Computed values

Within DFT-HSE06, Sr4BiTe2Br [I4/mmm] is found to have a computed band gap of 1.65 eV. Within sX-LDA, Hf2SnGeO8 [I-4m2] is found to have a computed band gap of 4.81 eV. Within DFT-HSE06, BaCF [C2/m] (+2.4% biaxial strain in the (001) plane) is found to have a computed band gap of 4.49 eV. Within DD-r²SCANH, Sr2ScSbO6 [I4/m] (+1.6% biaxial strain in the (110) plane, other dimensions held) is found to have a computed band gap of 6.55 eV. Within DFT-HSE06, TiTaGaC [P-3m1] (+3% biaxial strain in the (0001) plane) is found to have a computed band gap of 0.00 eV. Within HSE06+D3(BJ), Hf4ZrS9Te [P3m1] (-1.5% uniaxial strain along [11-20]) is found to have a computed band gap of 0.00 eV. L21 CrCo2Al (+2% biaxial strain in the (001) plane) was studied in DFT-HSE06 (remark: doubtful: the cell isn't fully relaxed), where its computed band gap equals 0.00 eV. Experiment gives unstrained CrCo2Al (L2_1, Fm-3m) a band gap of 0 eV (metallic, no gap). Within DFT-r2SCAN, wolframite-type indium niobate (+3% shear strain between [100] and [010]) is found to have a computed band gap of 3.77 eV. Within DFT-HSE06, MgBeSn2P2As2 [P1] is found to have a computed band gap of 1.56 eV. the zirconium ruthenium silicide ZrRu2Si [Fm-3m] (-1% uniaxial strain along [001]) was studied in DFT-HSE06, where its computed band gap equals 0.78 eV. the barium manganese antimonide BaMn2Sb2 [I4/mmm] (+2% uniaxial strain along [100]) was studied in PBEsol+SOC (remark: not the ground state), where its computed band gap equals 0.00 eV. When unstrained BaMn2Sb2 (tetragonal ThCr2Si2-type, I4/mmm) is measured, the band gap is 0.41 eV (four-probe electrical resistivity). delafossite YCuO2 [R-3m] was studied in DFT (LDA), where its computed band gap equals 2.69 eV. When YCuO2 (phase not stated) is measured, the optical gap is 3.5 eV. TiCuAl2 intermetallic [P4/mmm] was studied in DFT (LDA), where its computed band gap equals 0.00 eV. the lithium magnesium iodide Li2MgI4 [Cmmm] (on the lattice of Li2CdI4) was studied in r²SCAN+D3(BJ), where its computed band gap equals 3.97 eV. C49 zirconium disilicide (-3% biaxial strain in the (001) plane, other dimensions held) was studied in DFT-HSE06, where its computed band gap equals 0.00 eV. In experiments on unstrained ZrSi2 (Cmcm), the band gap is 0 eV (metallic, no gap). CuAlSTe [Cc] (+3% biaxial strain in the (001) plane) was studied in DFT-HSE06, where its computed band gap equals 2.37 eV. Within DFT-PBEsol, Ti4SeS [P-6m2] is found to have a computed band gap of 0.00 eV. Ti3S5Se [Cm] (on the lattice of Hf3S5Se) was studied in DFT-r2SCAN, where its computed band gap equals 0.50 eV. Within DFT-HSE06, BaCdOPo [P6_3mc] (+2.25% biaxial strain in the (10-10) plane, other dimensions held) is found to have a computed band gap of 1.33 eV. Within HISS, the calcium nickel tin germanide CaNiSn2Ge [I4mm] is found to have a computed band gap of 0.00 eV. Within DFT (LDA), Cs2Cd3Zr2S8 [P-1] is found to have a computed band gap of 2.21 eV. Cd5Se4Te [R3m] was studied in B1WC, where its computed band gap equals 0.80 eV. Experimentally, CdSe0.8Te0.2 (alloy, P63mc) has a band gap of 1.56 eV (film, optical absorption). Within revTPSS, AuSI [P-1] is found to have a computed band gap of 0.38 eV. Within r²SCAN+D3(BJ)-ATM, VZn3 [Fm-3m] is found to have a computed band gap of 0.00 eV.